Comparing methods with experiment: electronic dielectric constant

### zinc-blende GaAs (F-43m)
| source | value | notes |
|---|---|---|
| expt. | 10.9 | used at 9-11 um |
| expt. | 10.89 | 300 K |
| r²SCAN0 | 9.94 | calculated |
| r²SCAN shifted to the HSE06 gap | 10.7 | calculated |
| HSE06+D3 | 10.5 | calculated |
| r²SCAN | 11.63 | calculated |
| HSE06, on the structure from HSEsol | 10.6 | calculated |
| PBEsol | 14.3 | calculated |
| PBE0 | 10.7 | calculated |
| HSE06 | 10.8 | calculated |

### proustite Ag3AsS3
| source | value | notes |
|---|---|---|
| expt. | 7.45 | proustite, in the basal plane, 295 K |
| expt. | 6.3 | proustite, along c, 295 K |
| PBEsol | 9.714 | calculated |
| HSE06 | 6.8 | calculated |
| r²SCAN shifted to the HSE06 gap | 7.25 | calculated |
| r²SCAN | 7.5 | calculated |

### B1 LiF
| source | value | notes |
|---|---|---|
| expt. | 1.96 | - |
| expt. | 1.92 | square of refractive index |
| expt. | 1.93 | low temperature |
| expt. | 1.9 | table mostly at 300 K |
| HSE06+D3 | 1.98 | calculated |
| PBE+D3 | 2.059 | calculated |
| PBEsol | 2.088 | calculated |
| r²SCAN | 1.99 | calculated |
| PBE0 | 1.96 | calculated |
| HSE06 | 1.96 | calculated |
| LDA | 2.114 | calculated |
| PBE | 2.049 | calculated |

### rock-salt KCl (Fm-3m)
| source | value | notes |
|---|---|---|
| expt. | 2.13 | NaCl structure, square of refractive index |
| r²SCAN, on the r²SCAN+rVV10 structure | 2.28 | calculated |
| r²SCAN+rVV10 with independent particles and G0W0's gap, on the r²SCAN+rVV10 structure | 2.19 | calculated |
| PBE0 | 2.19 | calculated |
| HSE06 | 2.19 | calculated |
| r²SCAN+rVV10 | 2.29 | calculated |
| PBE | 2.285 | calculated |
| LDA | 2.51 | calculated |
| r²SCAN | 2.25 | calculated |

### B3 BeSe
| source | value | notes |
|---|---|---|
| expt. | 6.1 | - |
| PBE | 6.009 | calculated |
| HSE06, on the structure from r²SCAN | 5.57 | calculated |
| PBEsol | 6.12 | calculated |
| SOGGA11 | 6.168 | calculated |
| LDA | 6.132 | calculated |
| r²SCAN | 5.57 | calculated |
| HSE06 | 5.57 | calculated |
| PBE+D4 | 6.012 | calculated |

### SnS (Pnma)
| source | value | notes |
|---|---|---|
| expt. | 14 | single crystal, along c, 300 K, oscillator fit to polarised far-infrared reflectivity |
| expt. | 19 | single crystal, along b, 300 K, oscillator fit to polarised far-infrared reflectivity |
| r²SCAN | 14.49 | calculated |
| r²SCAN with independent particles and G0W0's gap | 14.22 | calculated |

### TlCl (Pm-3m)
| source | value | notes |
|---|---|---|
| expt. | 5.1 | table mostly at 300 K |
| r²SCAN | 5.11 | calculated |
| B3LYP | 4.22 | calculated |
| r²SCAN, on the r²SCAN+rVV10 structure | 5.11 | calculated |
| PBE0 | 4.57 | calculated |
| HSEsol | 5.12 | calculated |
| r²SCAN+rVV10 | 5.17 | calculated |
| HSE06 | 4.61 | calculated |
| PBEsol | 5.84 | calculated |

### LuTaO4 (P2/c)
| source | value | notes |
|---|---|---|
| expt. | 4.18 | M'-type fergusonite, P2/a, ceramic, 300 K, infrared reflectivity fit |
| r²SCAN with independent particles and HSE06's gap | 4.14 | calculated |
| HSE06 | 4.07 | calculated |

### ZrS2 (P-3m1)
| source | value | notes |
|---|---|---|
| expt. | 9.23 | CdI2 type, in the basal plane, 298 K, infrared reflectance |
| HSE06+D3 | 8.02 | calculated |
| r²SCAN | 8.84 | calculated |
| PBE+D3(BJ) | 10.12 | calculated |
| PBEsol | 10.55 | calculated |

### M'-LuTaO4 (P2/c)
| source | value | notes |
|---|---|---|
| expt. | 4.18 | M'-type fergusonite, P2/a, ceramic, 300 K, infrared reflectivity fit |
| r²SCAN shifted to the HSE06 gap | 4.26 | calculated |
| r²SCAN | 4.4 | calculated |
| EV93 | 4.511 | calculated |
| r²SCAN+D3(BJ) | 4.403 | calculated |
| PBEsol | 4.807 | calculated |
| HSE06 | 4.15 | calculated |

### orthorhombic Sb2Se3 (Pnma)
| source | value | notes |
|---|---|---|
| expt. | 13.7 | in the basal plane |
| r²SCAN+rVV10 shifted to the HSE06 gap | 10.3 | calculated |
| r²SCAN | 14.94 | calculated |
| PBEsol | 21.4 | calculated |
| LDA | 23.7 | calculated |
| r²SCAN+rVV10 with independent particles and r²SCAN+rVV10's gap, on the r²SCAN+rVV10 structure | 16.6 | calculated |
| revPBE+D3 | 23.5 | calculated |
| r²SCAN+rVV10 with independent particles and HSE06's gap, on the r²SCAN+rVV10 structure | 15.2 | calculated |
| PBE | 15.5 | calculated |

### zinc-blende CdS (F-43m)
| source | value | notes |
|---|---|---|
| expt. | 5.27 | zincblende |
| r²SCAN+D3(BJ)-ATM | 5.481 | calculated |
| r²SCAN | 5.5 | calculated |
| r²SCANh | 5.21 | calculated |
| r²SCAN, on the structure from HSE06 | 5.5 | calculated |
| HSE06 | 5.15 | calculated |
| r²SCAN+D4 | 5.488 | calculated |
| r²SCAN shifted to the HSE06 gap | 5.24 | calculated |
| r²SCAN with independent particles and G0W0's gap | 5.1 | calculated |